compound & space group & method & volume [A^3/atom] & lab value \\
\hline
NaAsS2 & P21/c & r²SCAN & 24 & volume = 23.00 Å³/atom (diffraction) \\
Zn4Ti & Imma & GGA-PBEsol & 14 & - \\
CoHf3 & Cmcm & GGA-PBEsol & 18 & - \\
Au4Ag2Sr & I4/mmm & r²SCAN & 20 & - \\
Zn2CaTe3 & Cc & r2SCAN+rVV10 & 32 & - \\
Mo24AgSi7 & Im-3 & r²SCAN & 15 & - \\
MgPtZn & Cmcm & r²SCAN & 17 & - \\
Sc7SiS5 & Cmcm & r²SCAN & 18 & - \\